DFT results

With PBEsol, we obtain for ScInTe₂ (space group #166) an electronic density of states near the Fermi level (within about 0.2 eV) of 0.229 states/eV per atom, an avg. Fermi velocity vF of 3.138 10⁵ m/s, a Voigt–Reuss–Hill shear modulus of 24.66 GPa, a Hill-averaged Young's modulus of 60.77 GPa, a stiffness matrix element C11 of 67.64 GPa and a stiffness matrix element C12 of 18.04 GPa.
Calculations on C₁₀H₁₂N₂O₄ (space group #2) with r2SCAN+D3(BJ) (remark: doubtful: it includes the strain energy of another functional's geometry) yield a formation enthalpy of -0.42 eV/atom.
With HISS, we obtain for MnWB (space group #127) (remark: doubtful) a bulk modulus of 196 GPa.
With B1WC, we obtain for PbTi₃O₇ (space group #11) (-1.5% axial strain in the [010] direction) a calculated Eg of 3.21 eV.
With vdW-DF3-opt2, we obtain for sudburyite (palladium antimonide) (space group #194) a volume of 20.8 Å^3/atom. As measured, PdSb (P63/mmc) has a volume of 20.10 Å³/atom (diffraction).
With r2SCAN, we obtain for Ca₃Nb₂TiO₉ (space group #164) an electronic density of states near the Fermi level (within about 0.4 eV) of 0.218 states/eV per atom.
Calculations on C15 NbCr₂ (space group #227) ([110] axis strained by +2%, remaining dimensions unchanged) with SevenNet-0 (machine-learned potential) yield a strain energy of 4.403 meV atom⁻¹ and a stress along the uniaxial loading direction (positive for tension) of 5.083 GPa.
Calculations on Y₂TiMoCSi₂ (space group #8) (Cm atomic arrangement with 33% mixed pairs) with r2SCAN yield a magnetic moment per atom of 0.12 Bohr magnetons per atom.